First-principles data

Y₈Si₅As [I4̄], neutral Y vacancy defect (site 2 of 2), 28-atom simulation cell; PBEsol; electronic density of states near the Fermi level (within about 0.4 eV) 0.473 states/eV per atom
La3GeN [C2/m], neutral H interstitial, 30-atom cell; r2SCAN; electronic density of states near the Fermi level (within about 0.4 eV) 0.651 states/eV per atom
SnZnGe2O6 [R3]; PBEsol; electronic density of states near the Fermi level (within about 0.4 eV) 0.130 states/eV per atom
VNi₆In [P4/mmm]; HISS (remark: doubtful: the average over energy may be far from the value at the Fermi level itself, and can even change the other way); electronic density of states near the Fermi level (within about 0.4 eV) 0.246 states/eV per atom
Ti4InSnC2 [P-6m2], Zn substituting for In, 1 in 4; HSE06; electronic density of states near the Fermi level (within about 0.4 eV) 0.296 states/eV per atom
ZrTiGe [I4/mmm], substitutional Hf impurity at the Ti site, 1 in every 10 substituted; r²SCAN+SOC; electronic density of states near the Fermi level (within about 0.4 eV) 0.905 states/eV per atom
Ti4Fe2As3 [Amm2]; r2SCAN; electronic density of states near the Fermi level (within about 0.4 eV) 0.642 states/eV per atom; spin polarization near the Fermi level -23.49 %; GH 80.81 GPa; E_VRH 204.9 GPa; largest atomic spin magnetic moment 2.242 Bohr magnetons; Hill-averaged Poisson ratio 0.268
Hf4AlP [I422]; HSEsol; electronic density of states near the Fermi level (within about 0.4 eV) 0.312 states/eV per atom
La2YSb2 [P4/mbm]; SG4; electronic density of states near the Fermi level (within about 0.4 eV) 0.921 states/eV per atom
Sr₂Fe₂OS₂F₂ [I4/mmm]; PBEsol; electronic density of states near the Fermi level (within about 0.4 eV) 0.494 states/eV per atom; spin polarization near the Fermi level -21.95 %; largest atomic spin magnetic moment 2.781 Bohr magnetons; vs expt.: ordered moment = 3.3 μB (for Fe, give or take 0.1, taking the structure to be a non-collinear two-k one, at 12 to 20 K, by neutron diffraction, on a powder)
Mg2YSi2 [P4/mmm], neutral Mg vacancy (site 2 of 2), 30-atom cell; HSE06; electronic density of states near the Fermi level (within about 0.4 eV) 0.251 states/eV per atom
NbCrN [P4/nmm]; vdW-DF2; electronic density of states near the Fermi level (within about 0.4 eV) 0.401 states/eV per atom